| crystal | space group | case | functional | remark | result | observed |
|---|---|---|---|---|---|---|
| Zr₃SnN(100) slab | Cmcm, no. 63 | film thickness 3.4 Å | PBEsol | - | electronic DOS in a window of about ±0.2 eV centered on the Fermi energy 0.963 states/eV per atom | - |
| PtSeTe | P21/m | (010) surface, 9.8 Å film | rev-vdW-DF2 | - | WF 5.11 eV | - |
| SrVO₃(010) slab | P2₁/m, no. 11 | film thickness 7.9 Å | PBEsol | - | surface energy γ 0.65 J m-2 | - |
| Cs₂Ag₂ZrS₃Se | P1, no. 1 | neutral Zr-on-Ag antisite defect (site 2 of 2), simulation box of 36 atoms | HSE06 | - | calculated width of the largest electronic gap close to E_F 1.575 eV; calculated energy gap between occupied and unoccupied states 0.967 eV; net spin magnetisation per cell 1 μ_B; max. atomic spin moment m_s 0.195 μ_B | - |
| WTe2 | P-6m2 | sheet, 1 layer | HSE06 | - | electron band mass 0.27 m0 | - |
| sodium peroxide | P6₃/mmc, no. 194 | neutral Na vacancy (site 2 of 2), 32-atom simulation cell, O-rich chemical potentials | MS-B86bl | doubtful: it includes the strain energy of another functional's geometry | defect formation energy 0.37 eV | - |
| Ti₂NbSb(110) slab | P4/mmm, no. 123 | film thickness 7.3 Å | r²SCAN | - | surface energy γ 1.46 J m-2 | - |
| Ba₂LaRuO₆ | P1̄, no. 2 | Mn at the Ru position, 1 out of 4 | BLYP | not the ground state | net spin magnetisation per cell 11 μ_B; max. atomic spin moment m_s 2.707 μ_B | - |
| LaAg₃Al₂ | P6/mmm, no. 191 | - | r²SCAN | - | unit-cell parameter a 5.742 angstrom; c-axis lattice parameter 4.252 angstrom | a = 5.565, c = 4.521 Å (diffraction) |
| La₄CoBi₂(100) slab | I4/mmm, no. 139 | film thickness 12.4 Å | SOGGA | - | WF 2.88 eV | - |
| Y3PdAl5 | P-62m | (10-10) surface, 6.0 Å film | r²SCAN | - | surface energy γ 1.53 J m-2 | - |
| In₄Ga₃AlN₈ | Cmm2, no. 35 | As at the N position (next to 3 Ga and 1 In), 1 out of 16 | HSE06 | - | substitution energy E_sub 1.97 eV | - |
| TiV₅CrMo | Immm, no. 71 | - | r²SCAN | - | electronic DOS in a window of about ±0.4 eV centered on the Fermi energy 1.413 states/eV per atom; mixing enthalpy with respect to I4/mmm TiV₅Mo₂ and I4/mmm TiV₅Cr₂ 8.211 meV/atom | - |
| ScRh₃Si₇ | R3̄c, no. 167 | As at the Si position (8-fold site), 1 out of 28 | PBEsol | - | substitution energy E_sub 1.05 eV | - |
| V2Se3 | P-1 | (010) surface, 13.2 Å film | r²SCAN | not the ground state | max. atomic spin moment m_s 2.240 μ_B | - |
| AgCu₂Al₂ | P4/mbm, no. 127 | - | EAM (force field) | - | bulk modulus B_0 103 GPa | - |
| VSiSb(100) slab | P4/nmm, no. 129 | film thickness 3.5 Å | r²SCAN+rVV10 | - | surface energy γ 1.49 J m-2 | - |
| SrAu₂Cu(101̄0) slab | R3̄m, no. 166 | film thickness 6.4 Å | r²SCAN | - | surface energy γ 1.02 J m-2 | - |
| NiAlS₂(110) slab | I4̄2d, no. 122 | film thickness 5.5 Å | mBEEF | - | ionisation energy 5.26 eV | - |
| La₃NPBi | P2₁/m, no. 11 | neutral P vacancy, simulation box of 24 atoms | LDA | - | electronic DOS in a window of about ±0.4 eV centered on the Fermi energy 0.396 states/eV per atom | - |
| Co₈PdS₈ | I4/mmm, no. 139 | Zn at the Co position, 1 out of 16 | r²SCAN | - | unit-cell parameter a 7.047 angstrom; c-axis lattice parameter 9.965 angstrom; average bond length at the dopant site (4 nearest neighbors) 2.318 angstrom; atomic volume change ΔΩ/Ω_0 1.962 % | - |
| Mg₂TiIn₃S₈ | R3̄m, no. 166 | neutral Ti-on-Mg antisite defect, simulation box of 28 atoms | r²SCAN | - | net spin magnetisation per cell 3.989 μ_B; max. atomic spin moment m_s 1.219 μ_B | - |
| Pt₂AuCu₉ | P4/mmm, no. 123 | neutral Cu-on-Au antisite defect, 48-atom cell, chemical potentials of the pure elements | vdW-DF-C09 | doubtful: it includes the strain energy of another functional's geometry | defect formation energy 0.32 eV | - |
| NbW₄Mo(110) slab | Amm2, no. 38 | film thickness 7.8 Å | PBEsol | - | WF 4.31 eV | - |
| W4Mo2C3 | Cm | (010) surface, 9.0 Å film | r²SCAN | - | WF 4.63 eV | - |
| WGe2 | I4/mmm | (101) surface, 9.2 Å film | HSEsol | - | electronic DOS in a window of about ±0.2 eV centered on the Fermi energy 0.307 states/eV per atom | - |
| Sc₂In₂GaN₅(100) slab | C2/m, no. 12 | film thickness 13.8 Å | r²SCAN+SOC | - | surface energy γ 2.77 J m-2 | - |
| Sr₂ZnP₂ | Ibam, no. 72 | - | HSE06 | - | calculated density 3.999 g/cc; mean distance to the closest neighbouring atom 2.728 angstrom; unit-cell parameter a 6.497 angstrom; lattice constant b 12.48 angstrom; c-axis lattice parameter 6.200 angstrom; average bond length from P to its 2 closest atoms 2.487 angstrom | - |
| Ti₈Nb₂C₇N | Pm, no. 6 | intermediate pair configuration | HSE06 | - | electronic DOS in a window of about ±0.4 eV centered on the Fermi energy 0.282 states/eV per atom | - |
| Sr₄PdZn₃ | Pmm2, no. 25 | neutral Sr vacancy (next to 2 Pd and 4 Zn), simulation box of 32 atoms | r²SCAN | - | electronic DOS in a window of about ±0.4 eV centered on the Fermi energy 0.641 states/eV per atom | - |
| Y3GeC | Cmcm | neutral N interstitial, 30-atom cell | PBEsol | - | electronic DOS in a window of about ±0.4 eV centered on the Fermi energy 0.602 states/eV per atom | - |
| La₂Cu₃Ga | Fmmm, no. 69 | - | r²SCAN+SOC | - | electronic DOS in a window of about ±0.4 eV centered on the Fermi energy 0.777 states/eV per atom | - |